When InGaBSb3 (space group Cm) (+2% uniaxial strain along [010]) is calculated with PBE, the longest In bond length in the first coordination shell is 2.863 Å and the mean lateral strain ε_lat is -0.394 %.
When As4CaCr4Rb (space group No. 123) is calculated with PBE, the atomic volume is 21.7 Å³ per atom.
When As2Ga4PSb (space group No. 25) is calculated with MACE-MPA-0 (machine-learned potential), the B_0 is 61 GPa.
When alpha-quartz O2Si is calculated with PBE, the computed band gap is 5.71 eV. In experiments on it, the band gap is 8.9 eV (hexagonal, direct).
We ran PBEsol on AlB5N6 (space group No. 146) (under 6 GPa) and found that its electron effective mass m* is 0.45 m₀.
When CdO4SnZn (space group No. 51) (ε_biax = +0.8% in the (001) plane) is calculated with vdW-DF-cx, the strain energy is 1.015 meV per atom and the mean biaxial stress (tension positive) is 1.543 GPa.
We ran PBEsol on Al2NP (space group No. 156) and found that its E_f is -0.74 eV per atom.
We ran GLLB-SC on CdS2Zn (space group No. 156) and found that its computed band gap is 2.55 eV.
We ran PBE on Ge4NiPd2Ru (space group No. 6) and found that its electronic density of states near the Fermi level (within about 0.2 eV) is 0.367 states/eV per atom.
When cubic SrTiO3 (space group Pm-3m) (+1.2% uniaxial strain along [111]) is calculated with LDA, the atomic volume is 11.6 Å³ per atom. Experiment gives unstrained SrTiO3 (Pm-3m) a volume of 11.91 Å³/atom (diffraction).
When Ba3Al2Si2 (space group Immm) (+3% biaxial strain in the (100) plane) is calculated with LDA, the electronic density of states near the Fermi level (within about 0.2 eV) is 0.552 states/eV per atom, the strain energy is 13.10 meV per atom and the mean biaxial stress (tension positive) is 2.299 GPa.
When F2Sn (space group No. 92) (ε_biax = +2% in the (110) plane) is calculated with PBE (remark: without LO-TO splitting), the highest-frequency Γ mode without LO–TO splitting is 420 cm-1.
When hexagonal GaS (ε_biax = +3% in the (0001) plane) is calculated with PET-OMAD-S+D3(BJ) (machine-learned potential) (remark: without LO-TO splitting), the highest-frequency Γ mode without LO–TO splitting is 347 cm-1. Experimentally, unstrained GaS (hexagonal layered, P63/mmc) has a highest zone-centre phonon of 360 cm⁻¹ (300 K, Raman spectroscopy).
We ran GFN1-xTB (tight binding) on Mo2ReSe8W (space group No. 25) (ε_biax = +2% in the (010) plane) (remark: doubtful: it relaxed to a cell whose proportions differ from the given one's by over 8%) and found that its atomic volume is 20.0 Å³ per atom.
When ScInN2 (space group P3m1) (-2% biaxial strain in the (0001) plane) is calculated with PBEsol, the strain energy is 8.370 meV per atom and the mean biaxial stress (tension positive) is -4.558 GPa.
We ran PBE0 on BaTi2O5 (space group C2) (-3.6% biaxial strain in the (100) plane, other dimensions held) and found that its computed lowest direct bandgap is 4.674 eV.